Simulation summary

Formula & Symmetry & Case & measured & Method & Remark & Result \\
\hline
BaTa$_{6}$O$_{16}$ & Amm2, #38 & - & - & PBEsol & - & calculated widest band gap in the vicinity of the Fermi level 2.300 eV; calculated energy gap between occupied and unoccupied states 2.300 eV \\
Rb$_{2}$CdSnTe$_{4}$ & I$\bar{4}$2m, #121 & neutral F$_\text{i}$ defect, 32-atom cell & - & LDA & - & calculated widest band gap in the vicinity of the Fermi level 0.817 eV; calculated energy gap between occupied and unoccupied states 0.000 eV \\
GaAl$_{2}$As$_{3}$ & P6$_{3}$mc, #186 & Si$_\text{As}$ defect (next to 4 Al), 1 in 24 & - & HSE06 & - & calculated widest band gap in the vicinity of the Fermi level 1.558 eV; calculated energy gap between occupied and unoccupied states 0.000 eV \\
MgO$_{8}$Cl$_{2}$ & P2$_{1}$/c, #14 & - & - & PBEsol & - & calculated widest band gap in the vicinity of the Fermi level 5.567 eV; calculated energy gap between occupied and unoccupied states 5.567 eV \\
orthorhombic calcium fluoride & - & Pb$_\text{Ca}$ defect, 1 in 8 & undoped CaF2 (Fm-3m): band gap 12.0 eV (298 K) & PBEsol & - & calculated widest band gap in the vicinity of the Fermi level 5.805 eV; calculated energy gap between occupied and unoccupied states 5.805 eV \\
AsS$_{2}$ & P2$_{1}$, #4 & Ga$_\text{S}$ defect (site 3 of 8), 1 in 16 & - & DD-PBE0 & - & calculated widest band gap in the vicinity of the Fermi level 0.776 eV; calculated energy gap between occupied and unoccupied states 0.750 eV; total spin moment m$_{s}$ of the cell 1 μ_B; largest on-site spin moment 0.097 μ_B \\
HfCl$_{2}$Br$_{2}$ & P2/c, #13 & Te$_\text{Br}$ defect, 1 in 12 & - & PBE0 & doubtful & calculated widest band gap in the vicinity of the Fermi level 2.093 eV \\
In$_{3}$Ga$_{3}$P$_{5}$As & Pm, #6 & - & - & HSE06 & - & calculated widest band gap in the vicinity of the Fermi level 1.252 eV; calculated energy gap between occupied and unoccupied states 1.252 eV \\
BeO (beryllium oxide) & P4$_{2}$/mnm, #136 & - & BeO (P63mc): band gap 10.4 eV & HSE06 & - & calculated widest band gap in the vicinity of the Fermi level 9.098 eV; calculated energy gap between occupied and unoccupied states 9.098 eV \\
Na$_{2}$ZrSe$_{3}$ & C2/m, #12 & - & - & HSE06 & - & calculated widest band gap in the vicinity of the Fermi level 2.218 eV; calculated energy gap between occupied and unoccupied states 2.218 eV \\
GeSiO$_{4}$ & I$\bar{4}$, #82 & - & - & HSE06 & - & calculated widest band gap in the vicinity of the Fermi level 6.785 eV; calculated energy gap between occupied and unoccupied states 6.785 eV \\
RbBrF$_{2}$ & R$\bar{3}$m, #166 & Cs$_\text{Rb}$ defect, 25% Cs & - & SCAN+rVV10 & - & calculated widest band gap in the vicinity of the Fermi level 3.434 eV; calculated energy gap between occupied and unoccupied states 3.434 eV \\
GeSi7 & P-4m2 & Sn substituting for Ge, 1 in 4 & - & PBEsol & - & calculated widest band gap in the vicinity of the Fermi level 0.335 eV; calculated energy gap between occupied and unoccupied states 0.335 eV \\
ilmenite-type ZnGeO3 & R-3 & Te substituting for Zn, 1 in 8 & - & HSE06 & doubtful: two programs disagree under PBEsol & calculated widest band gap in the vicinity of the Fermi level 1.960 eV \\
In$_{5}$GaN$_{6}$ & Cm, #8 & neutral Va$_\text{N}$ defect (site 1 of 6), 36-atom cell & - & HSE06 & - & calculated widest band gap in the vicinity of the Fermi level 1.723 eV; calculated energy gap between occupied and unoccupied states 0.000 eV \\
Cd$_{2}$Hg$_{5}$Te$_{7}$ & I$\bar{4}$m2, #119 & neutral Hg$_\text{Te}$ defect (site 2 of 4), 28-atom cell & - & LC-ωPBE & doubtful: the run may have ended in a false, metastable or unconverged electronic or spin state & calculated widest band gap in the vicinity of the Fermi level 1.214 eV; calculated energy gap between occupied and unoccupied states 0.000 eV \\
GaS (gallium(II) sulfide) & R$\bar{3}$m, #166 & Ir$_\text{S}$ defect, 1 in 14 & GaS (3-layer polytype, R-3m): band gap 2.55 eV (film, room-temperature photoluminescence) & r2SCAN+rVV10 & - & calculated widest band gap in the vicinity of the Fermi level 1.447 eV; calculated energy gap between occupied and unoccupied states 0.000 eV \\
InGa$_{6}$P$_{7}$ & P1, #1 & Zn$_\text{Ga}$ defect (site 2 of 3), 1 in 12 & - & HSE06 & - & calculated widest band gap in the vicinity of the Fermi level 2.146 eV; calculated energy gap between occupied and unoccupied states 0.000 eV \\
K$_{2}$Pb$_{2}$Ge$_{2}$O$_{7}$ & P$\bar{3}$, #147 & neutral Va$_\text{O}$ defect (4-fold site), 26-atom cell & - & HSE06 & - & calculated widest band gap in the vicinity of the Fermi level 2.797 eV; calculated energy gap between occupied and unoccupied states 2.797 eV \\
KO$_{2}$Cl & Cmcm, #63 & P$_\text{O}$ defect, 12.5% P & - & r2SCAN & - & calculated widest band gap in the vicinity of the Fermi level 1.251 eV; calculated energy gap between occupied and unoccupied states 1.251 eV \\
Be$_{2}$Sn$_{2}$P$_{3}$As & C2, #5 & Pb$_\text{Sn}$ defect, 1 in 12 & - & LDA & - & calculated widest band gap in the vicinity of the Fermi level 0.630 eV; calculated energy gap between occupied and unoccupied states 0.630 eV \\
α-boron & R$\bar{3}$m, #166 & - & B (phase not stated): band gap 1.55 eV (298 K) & HSE06 & - & calculated widest band gap in the vicinity of the Fermi level 2.107 eV; calculated energy gap between occupied and unoccupied states 2.107 eV \\
Sn5Ge5Si6 & P3m1 & - & - & PBE0 & doubtful & calculated widest band gap in the vicinity of the Fermi level 0.698 eV; calculated energy gap between occupied and unoccupied states 0.698 eV \\
In8Te3Se4S & P3m1 & - & - & DD-r2SCANH & - & calculated widest band gap in the vicinity of the Fermi level 1.071 eV; calculated energy gap between occupied and unoccupied states 1.071 eV \\
hexagonal tungsten trioxide & P6/mmm, #191 & Sc$_\text{W}$ defect, 1 in 6 & WO3 (P6/mmm): band gap 2.81 eV (nanostructure, UV-vis diffuse reflectance) & HSE06 & doubtful: the moment doesn't fit the electron count, so bands are partly filled on this k-mesh & calculated widest band gap in the vicinity of the Fermi level 0.767 eV; calculated energy gap between occupied and unoccupied states 0.000 eV; total spin moment m$_{s}$ of the cell 0.500 μ_B; largest on-site spin moment 0.344 μ_B \\
MgC$_{2}$ (magnesium acetylide) & P4$_{2}$/mnm, #136 & Ag$_\text{Mg}$ defect, 1 in 16 & - & HSE06 & doubtful & calculated widest band gap in the vicinity of the Fermi level 1.542 eV \\
HfSe$_{3}$ (hafnium triselenide) & P2$_{1}$/m, #11 & Ce$_\text{Hf}$ defect, 1 in 8 & undoped HfSe3 (ZrSe3 type, P21/m): optical gap 1.02 eV (diffuse reflectance spectroscopy) & DD-RSH-CAM & - & calculated widest band gap in the vicinity of the Fermi level 1.302 eV; calculated energy gap between occupied and unoccupied states 1.302 eV \\
HfSn$_{3}$S$_{2}$Se$_{6}$ & Pm, #6 & - & - & HSE06+D3(BJ) & - & calculated widest band gap in the vicinity of the Fermi level 0.398 eV; calculated energy gap between occupied and unoccupied states 0.398 eV \\
Ca$_{2}$MnO$_{4}$ (dicalcium manganate) & Cmce, #64 & - & Ca2MnO4 (K2NiF4 type): ordered moment 2 μB (for Mn, neutron diffraction) & DD-r2SCANH & not the ground state & calculated widest band gap in the vicinity of the Fermi level 1.990 eV; calculated energy gap between occupied and unoccupied states 1.990 eV; largest on-site spin moment 2.830 μ_B \\
Cd$_{4}$MnS$_{5}$ & I$\bar{4}$, #82 & Se$_\text{S}$ defect (next to 3 Cd and 1 Mn), 1 in 15 & - & HSE06 & - & calculated widest band gap in the vicinity of the Fermi level 1.915 eV; calculated energy gap between occupied and unoccupied states 1.915 eV; total spin moment m$_{s}$ of the cell 15 μ_B; largest on-site spin moment 4.454 μ_B \\
ReSSe & I$\bar{4}$m2, #119 & neutral S$_\text{Se}$ defect, 24-atom cell & undoped ReSSe (alloy, P-1): optical gap 1.39 eV (exciton peak in optical absorption) & HSE06 & - & calculated widest band gap in the vicinity of the Fermi level 1.050 eV; calculated energy gap between occupied and unoccupied states 1.050 eV \\
Li$_{3}$IrO$_{4}$ & P$\bar{1}$, #2 & - & - & GW (G0W0@r2SCAN) & doubtful & calculated widest band gap in the vicinity of the Fermi level 2.009 eV \\